Calculated properties

1. HfZr3Ti2N6 (P-3m1): HSE12 theoretical VBM–CBM gap 0.00 eV
2. CaIn2TiO6 (R3): MACE-MPA-0+D3(BJ) (machine-learned potential) lowest Γ-point phonon frequency excluding acoustic modes (imaginary reported as negative) 121.4 cm⁻¹
3. HfIn2 (P4/mmm): TM ΔHf -0.13 eV/atom
4. thortveitite (Sc2Si2O7) (C2/m), (100)-plane biaxial strain: -1.5%: r2SCAN+D3(BJ)-ATM atomic volume 11.2 Å^3/atom; vs observed: unstrained Sc2Si2O7 (C2/m): volume = 11.47 Å³/atom (diffraction)
5. Ra4S3O (C2/m): HSE06 theoretical Eg^dir 2.942 eV
6. MoO3 (P6_3), under biaxial strain of +2.4% in the (10-10) plane, other dimensions fixed: r2SCAN energy difference ΔE with respect to the unstrained lattice 8.401 meV atom⁻¹, average in-plane stress (tensile positive) 4.298 GPa
7. Bi4Se2S (R-3m): BEEF-vdW (remark: without LO-TO splitting) maximum zone-center phonon frequency (no LO-TO splitting) 201 cm⁻¹
8. TiSi3C4 (Amm2): r2SCAN theoretical VBM–CBM gap 1.78 eV
9. Na2H2ClF3 (Pm): HSE06 theoretical VBM–CBM gap 6.44 eV
10. BaCu2O4 (I4_1/a): r2SCAN atomic volume 13.3 Å^3/atom
11. WOBr3 (C2/m): OFR2 density of states within about 0.2 eV of the Fermi energy 0.932 states/eV per atom
12. Cu2Si (Immm): HISS density of states within about 0.2 eV of the Fermi energy 0.205 states/eV per atom, mean Fermi velocity ⟨vF⟩ 10.24 10⁵ m/s
13. Ca7Be (P-6m2): LDA theoretical VBM–CBM gap 0.00 eV
14. Rb3KH4 (Pm-3m): r2SCAN theoretical VBM–CBM gap 3.01 eV
15. PtIrCu2 (Fm-3m): HSE03 density of states within about 0.2 eV of the Fermi energy 1.134 states/eV per atom, mean Fermi velocity ⟨vF⟩ 2.939 10⁵ m/s
16. Hf3ZrO8 (P1): r2SCAN+D3(BJ)-ATM (remark: doubtful: it includes the strain energy of another functional's geometry) energy relative to the composition-weighted average of HfO2 and ZrO2 in their Pca21 forms 0.108 meV atom⁻¹
17. Na2MnSnS4 (I-4), under biaxial strain of +3% in the (001) plane, other dimensions fixed: PBEsol+DMFT largest persistent d-electron local moment in the paramagnet 4.785 μB, largest instantaneous d-shell moment m_inst 4.808 μB
18. InHfF5 (Imm2): SevenNet-0 (machine-learned potential) (remark: doubtful) ΔHf -3.18 eV/atom
19. Cu6GaGe (P-6m2): r2SCAN+SOC atomic volume 12.3 Å^3/atom
20. L12 MnNi3 (Pm-3m): MACE-MPA-0 (machine-learned potential) atomic volume 11.4 Å^3/atom; vs observed: volume = 11.60 Å³/atom (diffraction)
21. TaW2Ti (Imm2): PBEsol ΔHf -0.07 eV/atom
22. bixbyite Ga2O3, at 6 GPa: r2SCAN atomic volume 9.7 Å^3/atom; vs observed: Ga2O3 (C2/m) at ambient pressure: volume = 10.44 Å³/atom (273 K, diffraction)
23. WPd3 (I4/mmm): HSE06 ΔHf -0.05 eV/atom
24. Pt2AgAu (P2/m), under biaxial strain of +2% in the (001) plane, other dimensions fixed: PBEsol density of states within about 0.2 eV of the Fermi energy 0.550 states/eV per atom, mean Fermi velocity ⟨vF⟩ 5.633 10⁵ m/s, energy difference ΔE with respect to the unstrained lattice 18.60 meV atom⁻¹, average in-plane stress (tensile positive) 8.790 GPa